Simulation summary

Within PBEsol+D3, ordered GaP0.4As0.6(11-20) [R3m] (7.9 Å film) is found to have an electron affinity (EA) of 4.0 eV.
Within PBEsol, ZnGeN2 [R-3m] is found to have an atomic volume of 10 Å3/atom. In the lab, ZnGeN2 (Pna21) shows a volume of 11.40 Å³/atom (diffraction).
Ti2CuAl(110) [Pmmm] (6.9 Å film) was studied in PBEsol, where its calculated band gap Eg equals 0.0 eV.
A 2D sheet of BiSbSe3 was studied in WC, where its ionization potential (IP) equals 5.7 eV.